DFT results

LDA run on MnP-type NiSi in Pnma, no. 62 finished: atomic volume = 12 A^3/atom [lab value: volume 12.09 Å³/atom (diffraction)]
WC run on rhombohedral TaNbV3Mn in R3m, no. 160, -1% (0001) biaxial strain finished: D(E) averaged from about 0.2 eV below to about 0.2 eV above E_F = 0.496 states/eV per atom
r2SCAN run on rhombohedral LiBiTiSnO6 in R3, no. 146, +1.5% uniaxial strain parallel to [11-20] (remark: doubtful) finished: hole effective mass m_h* harmonically averaged over directions = 2.726 m_0
PBE run on hexagonal SrNi2Al9 in P6/mmm, no. 191 finished: magnetic moment per atom = 0.0 μB per atom
PBE run on monoclinic ordered Rb0.5K0.5Au3S2 in Cm, no. 8, ε = -2.25% along [001], all other strain components zero finished: hole effective mass m_h* harmonically averaged over directions = 1.473 m_0, E(ε) − E(0) = 1.106 meV/atom, stress along the uniaxial loading direction (positive for tension) = -0.499 GPa
PBE run on tetragonal La2AuZn in P4/mmm, no. 123, +2.4% (001) biaxial strain finished: D(E) averaged from about 0.2 eV below to about 0.2 eV above E_F = 0.979 states/eV per atom, average in-plane stress (tensile positive) = 1.764 GPa
LDA run on C54 TiSi2, -1.2% uniaxial strain parallel to [100] finished: lattice parameter along the a axis = 4.678 Å, unit-cell edge length b = 8.146 Å, cell length c = 8.465 Å, crystal density = 4.285 g cm⁻³, ⟨d_NN⟩ = 2.506 Å, minimum distance from Si to its nearest neighbors = 2.500 Å [lab value: TiSi2 (Fddd): a = 4.8, b = 8.27, c = 8.55 Å (quoted from Rosenkranz and Frommeyer, on the paper's own axes); unstrained TiSi2 (C54, Fddd): density 4.126 g/cm³ (X-ray)]
PBE run on orthorhombic ordered Cd0.25Hg0.75S0.25Te0.75 in Pmm2, no. 25, +0.75% uniaxial strain parallel to [100] finished: atomic volume = 34 A^3/atom
PBE run on orthorhombic IrMoO5 in Amm2, no. 38, -2.4% (001) biaxial strain finished: D(E) averaged from about 0.2 eV below to about 0.2 eV above E_F = 0.262 states/eV per atom, E(ε) − E(0) = 27.98 meV/atom, average in-plane stress (tensile positive) = -14.67 GPa
PET-OMat-S (machine-learned potential) run on tetragonal CoGa2Te4 in P-42m, no. 111 finished: compression modulus = 31 GPa
r2SCAN run on trigonal LuGdO3 in P3m1, no. 156 finished: hole effective mass m_h* harmonically averaged over directions = 0.913 m_0, maximum site-projected spin moment = 6.747 μ_B
PBEsol run on tetragonal ordered Cs0.5Li0.5TaO3 in P4/mmm, no. 123 finished: conduction-band effective mass = 0.39 m_0
r²SCAN+D3(BJ) run on rock-salt AlAs in Fm-3m, no. 225 (remark: doubtful: it includes the strain energy of another functional's geometry) finished: energy relative to zinc blende = 330.1 meV/atom
HSE06 run on Pb2ZrTiO6 in Fm-3m finished: theoretical minimum vertical band gap = 3.559 eV
PBEsol run on rhombohedral AgHP2O6 in R32, no. 155 finished: enthalpy of formation = -0.9 eV/atom
PBEsol run on monoclinic LiNbO3 in P21/c, no. 14 finished: minimum distance from Li to its nearest neighbors = 1.904 Å, longest Li–neighbour distance in the first coordination sphere = 2.257 Å
PBE run on monoclinic ordered In0.5Ga0.5P0.625As0.375 in Cm, no. 8, -0.8% uniaxial strain parallel to [010] finished: atomic volume = 25 A^3/atom
SevenNet-l3i5 (machine-learned potential) run on hexagonal TiReSi in P-62m, no. 189, +2% uniaxial strain parallel to [0001] finished: atomic volume = 15 A^3/atom
MACE-MPA-0 (machine-learned potential) run on α-CsReO4 in I41/amd finished: atomic volume = 24 A^3/atom
MACE-MPA-0 (machine-learned potential) run on orthorhombic CSi7 in Amm2, no. 38, +2.4% (100) biaxial strain finished: E(ε) − E(0) = 10.61 meV/atom, average in-plane stress (tensile positive) = 3.843 GPa
PBEsol run on ZrO2 in P42/nmc finished: lattice parameter along the a axis = 3.576 Å, cell length c = 5.165 Å, crystal density = 6.195 g cm⁻³, ⟨d_NN⟩ = 2.068 Å [lab value: a = 5.11 Å (tetragonal, face-centred fluorite-type cell), density 6.1 g/cm³ (tetragonal, theoretical density)]
PET-OMat-S (machine-learned potential) run on B2 NiAl finished: Voigt–Reuss–Hill shear modulus = 73.47 GPa, Young's modulus E in the Hill approximation = 190.8 GPa, elastic tensor component C11 = 204.5 GPa, elastic tensor component C12 = 134.2 GPa, elastic tensor component C44 = 119.8 GPa [lab value: shear modulus 71.5 GPa (B2, 298 K), Young's modulus 195 GPa (single crystal, scanning acoustic microscopy and depth-sensing indentation), C11 211.5 GPa (single crystal), C12 135.4 GPa (single crystal), C44 116 GPa]
LDA run on tetragonal LaPbAlTiO6 in P4/nmm, no. 129 (remark: doubtful: it includes the strain energy of another functional's geometry) finished: energy per atom referenced to the F-43m atomic arrangement = 8.839 meV/atom
PBEsol run on rhombohedral YLuO3 in R-3c, no. 167 finished: enthalpy of formation = -3.6 eV/atom
PBE+D3(BJ) run on 1T-HfSe2 in P-3m1, no. 164 finished: compression modulus = 37 GPa
MACE-MPA-0 (machine-learned potential) run on orthorhombic Mg2Sb3AsO12 in Cmm2, no. 35 finished: lowest q = 0 optical phonon frequency ν_opt (minus sign if imaginary) = 107.2 cm-1
LAK run on trigonal HgCd2Te3 in P3m1, no. 156 finished: theoretical band gap = 0.3 eV
LAK run on orthorhombic ordered Hf0.5Zr0.5O2 in Cmmm, no. 65, +2% uniaxial strain parallel to [001] finished: E(ε) − E(0) = 5.659 meV/atom, stress along the uniaxial loading direction (positive for tension) = 7.275 GPa
PBEsol run on tetragonal TlAlAs2 in P4/mmm, no. 123, at 4.5 gigapascals finished: relative volume change = -7.428 %
TPSS run on tetragonal Cd4SnS3Te2 in I4mm, no. 107 (remark: doubtful: it includes the strain energy of another functional's geometry) finished: enthalpy of formation = -0.4 eV/atom
HSE06@PBE run on NaAgN2O4 in Cm finished: theoretical band gap = 3.6 eV
PET-MAD-S 1.6+D3(BJ) (machine-learned potential) run on 24R-SiC in R3m, -0.5% biaxial strain in the (0001) plane finished: E(ε) − E(0) = 0.899 meV/atom, average in-plane stress (tensile positive) = -2.849 GPa